{"formula": "Ru3Y4Li", "sg": "#123", "xc": "r²SCAN", "interband ε2 (3 eV)": 9.7, "interband ε2 (5 eV)": 9.3}
{"formula": "Al9Ca2Sr3", "sg": "#166", "xc": "r²SCAN", "volume [Å³ per atom]": 24.1}
{"formula": "gadolinium tantalate", "sg": "#13", "xc": "r²SCAN", "quadrupole coupling size (Ta) [MHz]": 2193, "highest NQR line (Ta) [MHz]": 467}
{"formula": "C14 Laves phase CaLi2", "sg": "#194", "xc": "r²SCAN", "volume [Å³ per atom]": 28.4, "measured": "volume 28.97 Å³/atom (diffraction)"}
{"formula": "Pt5Fe3", "sg": "#65", "xc": "r²SCAN", "electrons per atom (filled shells, Fe 3d)": 6.4, "band centre from the Fermi level (filled shells, Fe 3d) [eV]": -3.65, "electrons per atom (filled shells, Pt 5d)": 9.0, "band centre from the Fermi level (filled shells, Pt 5d) [eV]": -3.69}
{"formula": "C6H8O4Zn", "sg": "#2", "xc": "r²SCAN+rVV10 shifted to the HSE06 gap", "onset of direct absorption at 1 per μm [eV]": 7.01, "computed onset above band gap [eV]": 0.10, "onset of direct absorption at 10 per μm [eV]": 7.31, "direct absorption at 589 nm [per μm]": 0.00, "efficiency of an ideal solar cell 0.5 μm thick by direct absorption [%]": 0.0}
{"formula": "MnPtGe", "sg": "P-6m2", "xc": "r²SCAN", "permittivity at 633 nm (ε1)": 4.2, "permittivity at 633 nm (ε2)": 19}
{"formula": "AuMg2LaGe", "sg": "#107", "xc": "r²SCAN", "wavelength (dip in reflectance) [nm]": 510, "reflectance (dip in reflectance) [%]": 50}